First-principles data

PET-OMAD-S (machine-learned potential) gives In2GaPSb2 in I-4m2 (+1% uniaxial strain along [001]) a lowest optical phonon at the zone centre (negative if imaginary) of 45.92 cm⁻¹. PBE+D3(BJ) predicts that Bi₂Te₂S in R3̄m, rhombohedral (biaxially strained by +3.6% in the (0001) plane) has a lowest optical phonon at the zone centre (negative if imaginary) of 36.84 cm⁻¹. MACE-MPA-0 (machine-learned potential) predicts that Fe3Ag3Sb2 in P4mm has a lowest optical phonon at the zone centre (negative if imaginary) of 39.39 cm⁻¹. SevenNet-l3i5 (machine-learned potential) predicts that the barium scandium tantalum oxide Ba₂ScTaO₆ in P4/mmm, tetragonal has a lowest optical phonon at the zone centre (negative if imaginary) of -122.2 cm⁻¹. AM05 gives ordered Si₀.₁₂₅Ge₀.₈₇₅ in P4̄3m, cubic (biaxially strained by +2% in the (110) plane) a lowest optical phonon at the zone centre (negative if imaginary) of 79.32 cm⁻¹. DFT (PBEsol) predicts that the bismuth antimonide BiSb in R3m, rhombohedral has a lowest optical phonon at the zone centre (negative if imaginary) of 85.06 cm⁻¹. EAM (force field) predicts that α-Co in P6₃/mmc, hexagonal (biaxially strained by +1.2% in the (0001) plane) has a lowest optical phonon at the zone centre (negative if imaginary) of 168.1 cm⁻¹. Experiment gives unstrained Si3N4 (P63/m) an electronic permittivity of 4. DFT (PBEsol) gives beta-Si3N4 in P63/m (+1.6% biaxial strain in the (0001) plane) a lowest optical phonon at the zone centre (negative if imaginary) of 183.4 cm⁻¹ and a mean electronic relative permittivity of 4.349. PET-OMat-S (machine-learned potential) predicts that ZnSnN2 in P3m1 has a lowest optical phonon at the zone centre (negative if imaginary) of 95.33 cm⁻¹. MACE-MPA-0+D3(BJ) (machine-learned potential) gives Sr2ZrHfO6 in Amm2 a lowest optical phonon at the zone centre (negative if imaginary) of 19.17 cm⁻¹. PBE+D3 predicts that 2H-GaSb (remark: doubtful: the pseudopotential, basis or grid may have caused an error) has a lowest optical phonon at the zone centre (negative if imaginary) of 78.55 cm⁻¹. EAM (force field) predicts that Pd₅Co₃Ni₂ intermetallic in Cmmm, orthorhombic has a lowest optical phonon at the zone centre (negative if imaginary) of 89.42 cm⁻¹. r2SCAN meta-GGA predicts that a sheet of BiTeI (biaxially strained in plane by -1%) has a lowest optical phonon at the zone centre (negative if imaginary) of 61.21 cm⁻¹. DFT-LDA gives graphite (C) in P6₃/mmc, hexagonal (biaxially strained by +2% in the (0001) plane) (remark: doubtful) a lowest optical phonon at the zone centre (negative if imaginary) of -62.11 cm⁻¹. EAM (force field) predicts that CuCo₃ intermetallic in R3̄m, rhombohedral has a lowest optical phonon at the zone centre (negative if imaginary) of 87.67 cm⁻¹. SevenNet-0+D3(BJ) (machine-learned potential) gives the sodium magnesium arsenide NaMgAs in P4/nmm, tetragonal (biaxially strained by -1.2% in the (001) plane) a lowest optical phonon at the zone centre (negative if imaginary) of 99.69 cm⁻¹. DFT (PBE) predicts that TiMo₂ intermetallic in I4/mmm, tetragonal has a lowest optical phonon at the zone centre (negative if imaginary) of 217.0 cm⁻¹. CHGNet 0.3.0 (machine-learned potential) predicts that ordered Sn₀.₅Ge₀.₅O₂ in Cmmm, orthorhombic has a lowest optical phonon at the zone centre (negative if imaginary) of 97.60 cm⁻¹. PET-OMat-S (machine-learned potential) predicts that Fe₃Co₂Mn intermetallic in Cmmm, orthorhombic has a lowest optical phonon at the zone centre (negative if imaginary) of 135.7 cm⁻¹. MACE-MPA-0 (machine-learned potential) gives MoCoNiSi6 in I4mm a lowest optical phonon at the zone centre (negative if imaginary) of 107.2 cm⁻¹. DFT (PBEsol) gives Lu₂AgTl intermetallic in Fm3̄m, cubic a lowest optical phonon at the zone centre (negative if imaginary) of 66.50 cm⁻¹. PET-OMat-S (machine-learned potential) gives MoTaW₂ intermetallic in Cmm2, orthorhombic a lowest optical phonon at the zone centre (negative if imaginary) of 88.62 cm⁻¹. DFT (PBEsol) predicts that the cesium sodium bismuth fluoride Cs₂NaBiF₆ in P4/mmm, tetragonal (remark: doubtful) has a lowest optical phonon at the zone centre (negative if imaginary) of -66.38 cm⁻¹. DFT (PBEsol) predicts that a sheet of ordered In₀.₅Ga₀.₅Se (biaxially strained in plane by +0.75%) has a lowest optical phonon at the zone centre (negative if imaginary) of 44.34 cm⁻¹. EAM (force field) predicts that 4H-Ag in P6₃/mmc, hexagonal (uniaxial strain ∥ [11̄00]: +1.5%) has a lowest optical phonon at the zone centre (negative if imaginary) of 49.05 cm⁻¹. DFT (PBEsol) gives TiSiO4 in F-43m a lowest optical phonon at the zone centre (negative if imaginary) of 18.81 cm⁻¹, a mean electronic relative permittivity of 2.597, a long-wavelength refractive index (mean over directions) of 1.612 and a birefringence (extraordinary less ordinary index) of 0.000. r2SCAN+D3(BJ) predicts that GaAlPSb in Pmm2 has a lowest optical phonon at the zone centre (negative if imaginary) of 82.45 cm⁻¹. PET-OMAD-S (machine-learned potential) predicts that CaF2-type CoSi₂ (biaxially strained by -0.75% in the (001) plane) has a lowest optical phonon at the zone centre (negative if imaginary) of 325.0 cm⁻¹. PET-OMat-S+D3(BJ) (machine-learned potential) predicts that ordered W₀.₅Mo₀.₅Se₂ in P6̄m2, hexagonal has a lowest optical phonon at the zone centre (negative if imaginary) of 23.81 cm⁻¹. MACE-MPA-0 (machine-learned potential) gives the strontium lead hafnium oxide SrPbHf₂O₆ in I4mm, tetragonal a lowest optical phonon at the zone centre (negative if imaginary) of -110.9 cm⁻¹. MACE-MPA-0+D3(BJ) (machine-learned potential) predicts that ordered MoS₀.₅SeTe₀.₅ in P3m1, trigonal (biaxially strained by +1.5% in the (0001) plane) has a lowest optical phonon at the zone centre (negative if imaginary) of 18.37 cm⁻¹. PET-OMat-S+D3(BJ) (machine-learned potential) predicts that the yttrium indium nitride Y₂In₃N₅ in R3̄m, rhombohedral has a lowest optical phonon at the zone centre (negative if imaginary) of 71.05 cm⁻¹.